Calculated properties

| formula | symmetry | case | experiment | theory | remark | theoretical band gap [eV] |
|---|---|---|---|---|---|---|
| BiLaOS₂ | - | two-dimensional structure | - | r²SCAN+rVV10 | - | 1.14 |
| InGaO2 | P63/mmc | on the lattice of InAlO2 | - | DFT-HSE06 | - | 0.00 |
| AlGaInN₃ | Cmc2₁ | P = 5 GPa | - | HSE06@PBE | - | 2.74 |
| PbTiO3 | Amm2 | on the lattice of PbZrO3 | - | DFT-r2SCAN | - | 2.75 |
| Hf₃S₈Sn | - | two-dimensional structure, in the SnPt₃S₈ lattice | - | DFT-PBE | doubtful: the gap is so narrow that the bands may be crossed or inverted | 0.12 |
| BrNa | Pm3̄m | - | BrNa (Fm-3m): band gap 7.1 eV | GW (G₀W₀@PBE) | - | 5.15 |
| Ga₂LuO₆Y | Imm2 | in the LuYAl₂O₆ lattice | - | B3LYP+D3(BJ)-ATM | - | 6.57 |
| PtReTe4 | P2/m | - | - | optB88-vdW | - | 0.00 |
| Ge₂Si₃ | Cm | - | - | PBE0@PBE | - | 1.63 |
| BiInS₂Te | Imm2 | - | - | DFT-HSE06 | - | 1.84 |
| Bi₂FeSe₄ | - | two-dimensional structure, biaxially strained in plane by +3% | - | DFT (LDA) | - | 0.00 |
| S₃SeW₂ | Cm | uniaxial strain ε = -1.5% along [010] | - | HSE06@PBE | - | 1.35 |
| Ge2ZrTiO6 | P4mm | - | - | r²SCAN0 | - | 3.45 |
| Al₂InN₃ | I4̄m2 | - | - | HSE06@PBE | - | 2.91 |
| CCrHf | Pnma | - | - | DFT-PBEsol | - | 0.00 |
| F₃LiTa | P6₃/mmc | uniaxial strain ε = -1.6% along [11̄00] | - | DFT-PBE | - | 0.00 |
| HfO₆Sr₂Zr | Pmm2 | P = 9 GPa | - | PBE0@PBE | - | 6.20 |
| Al₄As₅Ga | Cm | - | - | HSE06@PBE | - | 2.07 |
| B₂Te₃ | R3̄c | - | - | HSE06@PBE | - | 0.96 |
| C54 Si₂Ti | Fddd | -3% strain along the [001] axis, no transverse cell relaxation | unstrained Si2Ti (face-centred orthorhombic, Fddd): band gap 0 eV (a metal, no gap) | DFT-PBE | - | 0.00 |
| diamond (C) | - | - | band gap 5.45 eV (diamond, undoped) | PBE0 | - | 6.04 |
| Co₃RuSi₄ | R3 | +2% (0001) biaxial strain | - | r²SCAN+rVV10 | - | 0.00 |
| Bi₃SbTe₆ | R3m | - | - | HSEsol | - | 0.39 |
| Cd₂O₇Ru₂ | Fd3̄m | - | - | DFT-r2SCAN | - | 0.00 |
| PdPtTe₄ | C2/m | +1.6% (001) biaxial strain | - | optB88-vdW | - | 0.00 |
| CaMnO₂ | C2/m | -2.4% (001) biaxial strain | - | PBE+U | - | 2.75 |
| GaSb₃Se₄Te₂ | - | two-dimensional structure, biaxially strained in plane by +6% | - | GLLB-SC | - | 0.93 |
| N₈Si₅Zr | Pm | +3% (010) biaxial strain | - | GFN1-xTB (tight binding) | - | 1.43 |
| Ge₂HfO₆Sn | P4/mmm | - | - | HSE06@PBE | - | 2.74 |
| Hf2SSe3 | P3m1 | -2% biaxial strain in the (0001) plane | unstrained Hf2SSe3 (alloy, P-3m1): band gap 1.35 eV (300 K, optical absorption edge) | DFT-HSE06 | - | 0.60 |
| rhombohedral BaO₃Ti | - | -1.5% (0001) biaxial strain | unstrained BaO3Ti (tetragonal, P4mm): band gap 3.2 eV | PBE0 | - | 4.34 |
| HfNbCN | P4/mmm | +1.5% biaxial strain in the (001) plane | - | DFT-r2SCAN | - | 0.00 |